{"formula": "Mo2 S1 Te3", "sg": "Imm2", "case": "+1% equibiaxial strain in (010)", "xc": "rev-vdW-DF2", "electron effective mass [m_e]": 0.64}
{"formula": "Ba2SrTi3O9", "sg": "P4mm", "case": "-2.4% biaxial strain in the (001) plane", "xc": "GGA-PBEsol", "lattice parameter a [angstrom]": 3.850, "cell parameter along the c axis [angstrom]": 12.51, "mass density [g cm⁻³]": 5.821, "average nearest-neighbor distance [angstrom]": 2.044, "shortest Ti nearest-neighbour distance [angstrom]": 1.803, "maximum first-shell bond length around titanium [angstrom]": 2.428}
{"formula": "Al1 Cu1 O1 Se1", "sg": "R3m", "xc": "SevenNet-0 (machine-learned potential)", "remark": "doubtful: it relaxed to a cell whose proportions differ from the given one's by over 8%", "bulk modulus B [GPa]": 92}
{"formula": "titanium orthosilicate (TiSiO₄)", "sg": "I4₁md", "case": "pressure: 6 GPa", "xc": "PET-OMat-S (machine-learned potential)", "cell volume per atom [Å³ per atom]": 9.1}
{"formula": "Bi4 S3 Te3", "sg": "R3m", "case": "+2% [11̄00] uniaxial strain, lateral dimensions fixed", "xc": "PBE+D3(BJ)", "directionally averaged hole effective mass (harmonic mean) [m_e]": 0.504, "strain energy [meV per atom]": 2.942, "uniaxial stress (tension positive) [GPa]": 1.625}
{"formula": "Mo1 S2 Se2 W1", "sg": "P6̄m2", "case": "ε_biax = +3.6% in the (0001) plane, all other strains zero", "xc": "rev-vdW-DF2", "strain energy [meV per atom]": 37.69, "mean in-plane normal stress in the tension-positive convention [GPa]": 7.935}
{"formula": "magnesia (MgO)", "sg": "Fm3̄m", "xc": "rVV10", "electron effective mass [m_e]": 0.34}
{"formula": "As2 Cs1 Te7 V1", "sg": "C2", "xc": "HSE", "calculated bandgap [eV]": 0.62}
{"formula": "diamond-cubic Ge", "sg": "Fd-3m", "xc": "DFT-LDA", "cell volume per atom [Å³ per atom]": 21.9, "observed": "volume 22.64 Å³/atom (298 K, diffraction)"}
{"formula": "FePd2Pt", "sg": "Pmmm", "case": "+1.6% uniaxial strain along [010], other dimensions held", "xc": "GGA-PBEsol", "near-Fermi-level density of states (DOS, window half-width ≈ 0.2 eV) [states/eV per atom]": 0.974, "mean Fermi speed [10⁵ m/s]": 3.194, "spin polarisation of the electronic states near the Fermi level [%]": -32.86, "largest local magnetic moment (spin contribution) [μ_B]": 3.127, "strain energy [meV per atom]": 3.007, "uniaxial stress (tension positive) [GPa]": 4.342}
{"formula": "Cu6 In1 Sn1", "sg": "P4/mmm", "case": "same cell size and shape as Ag₆InSn", "xc": "GGA-PBE", "calculated bandgap [eV]": 0.00}
{"formula": "C4 Ta1 Zr3", "sg": "P6̄m2", "xc": "MACE-MPA-0 (machine-learned potential)", "lowest q = 0 optical phonon frequency ν_opt (minus sign if imaginary) [cm⁻¹]": 117.5}
{"formula": "Mo1 S2 Te2 V1", "sg": "P3m1", "case": "+0.75% [11̄00] uniaxial strain", "xc": "PBE+D3(BJ)", "near-Fermi-level density of states (DOS, window half-width ≈ 0.2 eV) [states/eV per atom]": 0.295, "spin polarisation of the electronic states near the Fermi level [%]": -56.76, "largest local magnetic moment (spin contribution) [μ_B]": 0.596, "strain energy [meV per atom]": 0.547, "uniaxial stress (tension positive) [GPa]": 1.077}
{"formula": "gallium(III) nitride (GaN)", "sg": "P6₃/mmc", "xc": "DFT-LDA", "cell volume per atom [Å³ per atom]": 9.4, "observed": "GaN (P63mc): volume 11.52 Å³/atom (diffraction)"}
{"formula": "w-BN", "sg": "P63mc", "case": "-1.5% uniaxial strain along [0001]", "xc": "MACE-MPA-0+D3(BJ) (machine-learned potential)", "strain energy [meV per atom]": 4.310, "uniaxial stress (tension positive) [GPa]": -16.22}
{"formula": "C1 Fe1 Ga1 Mn2", "sg": "P4/mmm", "xc": "TPSS", "near-Fermi-level density of states (DOS, window half-width ≈ 0.2 eV) [states/eV per atom]": 0.886, "spin polarisation of the electronic states near the Fermi level [%]": -21.62, "largest local magnetic moment (spin contribution) [μ_B]": 1.842}
{"formula": "As4 Hg2 In1 V1", "sg": "I4̄", "xc": "GGA-PBE", "near-Fermi-level density of states (DOS, window half-width ≈ 0.2 eV) [states/eV per atom]": 0.288}
{"formula": "Pb3Si5", "sg": "P3m1", "case": "on the lattice of Pb3Ge5", "xc": "DFT-LDA", "near-Fermi-level density of states (DOS, window half-width ≈ 0.2 eV) [states/eV per atom]": 0.320}
{"formula": "Cd1 Pb1 Se1 Te1", "sg": "P3m1", "xc": "DFT-LDA", "cell volume per atom [Å³ per atom]": 34.2}
{"formula": "Mo1 Re1 Se4", "sg": "P6̄m2", "xc": "rev-vdW-DF2", "remark": "doubtful: it includes the strain energy of another functional's geometry", "E_f [eV/atom]": -0.34}
{"formula": "Gd2GeSi", "sg": "Amm2", "xc": "PET-OMat-S (machine-learned potential)", "isotropic shear modulus μ (Hill approximation) [GPa]": 38.73, "isotropic Young's modulus in the Voigt–Reuss–Hill (VRH) scheme [GPa]": 96.81, "ν_VRH": 0.250, "speed of sound (longitudinal, polycrystalline) [km s⁻¹]": 3.950, "speed of sound (shear waves, polycrystal) [km s⁻¹]": 2.281, "Debye temperature from elastic wave velocities [K]": 264.5}
{"formula": "C7 Mo6 W1", "sg": "P6̄m2", "xc": "GGA-PBEsol", "lattice parameter a [angstrom]": 2.890, "cell parameter along the c axis [angstrom]": 19.66, "mass density [g cm⁻³]": 9.849, "average nearest-neighbor distance [angstrom]": 2.180, "shortest C nearest-neighbour distance [angstrom]": 2.179, "maximum first-shell bond length around carbon [angstrom]": 2.186}
{"formula": "M'-dysprosium tantalate", "xc": "HSE03", "remark": "doubtful", "calculated bandgap [eV]": 5.37}
{"formula": "perovskite-type YRh₃B", "sg": "Pm3̄m", "case": "+4.5% equibiaxial strain in (110)", "xc": "SevenNet-l3i5 (machine-learned potential)", "cell volume per atom [Å³ per atom]": 15.6, "observed": "unstrained YRh3B (Pm-3m): volume 14.44 Å³/atom (diffraction)"}
{"formula": "PtPd", "sg": "Pm-3m", "xc": "GGA-PBEsol", "near-Fermi-level density of states (DOS, window half-width ≈ 0.2 eV) [states/eV per atom]": 1.125, "mean Fermi speed [10⁵ m/s]": 5.150}
{"formula": "β-iron monoboride", "sg": "Pnma", "case": "+1% equibiaxial strain in (001)", "xc": "GGA-PBE", "maximum first-shell bond length around boron [angstrom]": 1.800, "strain perpendicular to the (001) plane [%]": -0.734}
{"formula": "Cd1 P4 S1 Ti4", "sg": "I4/mmm", "case": "pressure: 4 GPa", "xc": "MACE-MPA-0 (machine-learned potential)", "cell volume per atom [Å³ per atom]": 18.1}
{"formula": "Ga1 In1 N5 Sc3", "sg": "Cm", "xc": "PET-OMat-S (machine-learned potential)", "lowest q = 0 optical phonon frequency ν_opt (minus sign if imaginary) [cm⁻¹]": 99.96}
{"formula": "Hf1 Mn2 O9 Sr3", "sg": "P4/mmm", "xc": "LAK", "remark": "not the ground state; doubtful: it includes the strain energy of another functional's geometry", "E_f [eV/atom]": -2.95}
{"formula": "Fe3 Li3 O8 Pd1", "sg": "R3̄m", "case": "-1.6% equibiaxial strain in (0001)", "xc": "GGA-PBEsol", "near-Fermi-level density of states (DOS, window half-width ≈ 0.4 eV) [states/eV per atom]": 0.437, "spin polarisation of the electronic states near the Fermi level [%]": 3.23, "largest local magnetic moment (spin contribution) [μ_B]": 3.700, "strain energy [meV per atom]": 4.810, "mean in-plane normal stress in the tension-positive convention [GPa]": -4.592}
{"formula": "NbMoSSe3", "sg": "P3m1", "xc": "rev-vdW-DF2", "E_f [eV/atom]": -0.86}
{"formula": "CdZn4S5", "sg": "I-4m2", "xc": "Stillinger-Weber (force field)", "bulk modulus B [GPa]": 75}